r²SCAN0 gives K2Te in #225 a computed band gap of 3.8 eV.
HSEsol predicts that EuIG (Eu3Fe5O12) has a volume of 12 Å³ per atom. In the lab, it shows a volume of 12.20 Å³/atom (diffraction).
r²SCANh predicts that MgAl2O4 spinel has a computed band gap of 7.2 eV.
MS2 gives Tl3VS4 in #217 an energy of formation of -0.6 eV per atom.
HSE06 predicts that B1 NbC has a net moment of 0.0 μB per atom.
r²SCAN+D4 predicts that NdB4 in #127 has a volume of 11 Å³ per atom. When NdB4 (P4/mbm) is measured, the volume is 10.56 Å³/atom (diffraction).
revPBE gives Na2ZnSn2S6 in #43 an energy of formation of -0.7 eV per atom.
PBE+D3 gives MgIn2S4 in Imma an energy of formation of -0.9 eV per atom.
r²SCAN predicts that bytízite (Cu3SbSe3) has a lattice constant a of 8.018 Å, a lattice constant b of 10.608 Å and a lattice constant c of 6.838 Å. In experiments on Cu3SbSe3 (Pnma), a = 7.981, b = 10.604, c = 6.834 Å (powder, X-ray diffraction, on the paper's own axes).
SCAN gives ThSi2-type BaGe2 a volume of 28 Å³ per atom. In the lab, BaGe2 (I41/amd) shows a volume of 27.93 Å³/atom (diffraction).
HSE06 predicts that α-Li3N has a computed least direct gap of 2.27 eV.
r²SCAN0 predicts that cubic La2O3 in #206 has a volume of 18 Å³ per atom. In the lab, it shows a volume of 18.62 Å³/atom (diffraction).
r²SCAN+rVV10 gives SrB6 in #221 a volume of 10 Å³ per atom.
r²SCAN0 predicts that Al2SiO4(OH)2 in #62 has an energy of formation of -2.7 eV per atom.
revPBE predicts that Gd(NO3)(OH)2 in #4 (remark: it relaxed far from the starting structure) has a computed band gap of 3.0 eV.
PBEsol gives HfGeO4 in I41/a an energy of formation of -2.7 eV per atom.
HSE06+D3 gives EuSe2 in #140 a computed least direct gap of 1.44 eV.
RPBE gives K4Si23 clathrate a longitudinal speed of sound of 7.53 km/s, a transverse speed of sound of 4.63 km/s and a Debye temperature of 551 K. As measured, K4Si23 (Pm-3n) has a Debye temperature of 577 K (type-I clathrate).
r²SCAN+rVV10 predicts that NaBa2Cu3S5 in C2/m has a lattice constant a of 16.427 Å, a lattice constant b of 5.488 Å, a lattice constant c of 10.344 Å and a cell angle β of 98.47 degrees.
SCAN gives dolomite CaMg(CO3)2 an isotropic shear modulus of 50.6 GPa, an isotropic Young's modulus of 130 GPa, an isotropic Poisson's ratio of 0.288, an elastic constant C11 of 219 GPa, an elastic constant C12 of 73.5 GPa and an elastic constant C13 of 63.9 GPa. Measurements on CaMg(CO3)2 (R-3) find a shear modulus of 45 GPa (dolomite, isotropic polycrystal average), a Young's modulus of 116.6 GPa (dolomite), a Poisson's ratio of 0.3 (dolomite), a C11 of 205 GPa (dolomite, 298 K), a C12 of 71 GPa (dolomite) and a C13 of 59 GPa (Brillouin scattering).
LDA gives KTP-type RbTiO(PO4) a bulk modulus of 93 GPa.
rev-vdW-DF2 gives arcanite (K2SO4) a computed least direct gap of 5.45 eV.
BEEF-vdW gives LuNi2B2C in #139 a volume of 11 Å³ per atom.
LDA gives defect chalcopyrite HgGa2S4 in I-4 a volume of 21 Å³ per atom. Measurements on it find a volume of 22.21 Å³/atom (diffraction).
RPBE predicts that CuAl2O4 spinel has a lattice constant a of 8.238 Å. In the lab, it shows a = 8.086 Å (partly inverse spinel, inversion parameter 0.20).
revPBE predicts that Cs2Hg3I8 in #8 (remark: it relaxed far from the starting structure) has a volume of 63 Å³ per atom. Experimentally, it has a volume of 45.23 Å³/atom (294 K, diffraction).
rVV10 predicts that CsHoZnTe3 in Cmcm has an energy of formation of -1.1 eV per atom.
AM05 predicts that B2 RuGa in #221 has a net moment of 0.0 μB per atom.
PBE0 gives alpha-Na2IrO3 a computed band gap of 1.8 eV. Experimentally, it has a band gap of 0.34 eV (monoclinic layered honeycomb, single crystal, 130 K, angle-integrated photoemission with in-situ potassium deposition).
HSE06 predicts that Tl2Te3 in Cc has a volume of 37 Å³ per atom. Experimentally, Tl2Te3 (Cc) has a volume of 32.91 Å³/atom (diffraction).
optB86b-vdW gives monoclinic Cu2GeS3 a bulk modulus of 78 GPa.
revPBE predicts that brucite Mg(OH)2 in P-3m1 (remark: from a calculation that gave no moduli) has an elastic constant C11 of 116 GPa, an elastic constant C12 of 32.2 GPa, an elastic constant C13 of 0.7 GPa, an elastic constant C33 of 0.3 GPa, an elastic constant C44 of 4.8 GPa and an elastic constant C66 of 41.9 GPa. In experiments on it, the C11 is 156.7 GPa (brucite, trigonal, single crystal, 300 K, Brillouin scattering), the C12 is 44.4 GPa (brucite (CdI2-type, trigonal), single crystal, 300 K, Brillouin spectroscopy), the C13 is 12 GPa (brucite, trigonal, single crystal, 300 K, Brillouin scattering), the C33 is 46.3 GPa (brucite, trigonal, single crystal, 300 K, Brillouin scattering) and the C44 is 21.7 GPa (brucite, trigonal, single crystal, 300 K, Brillouin scattering).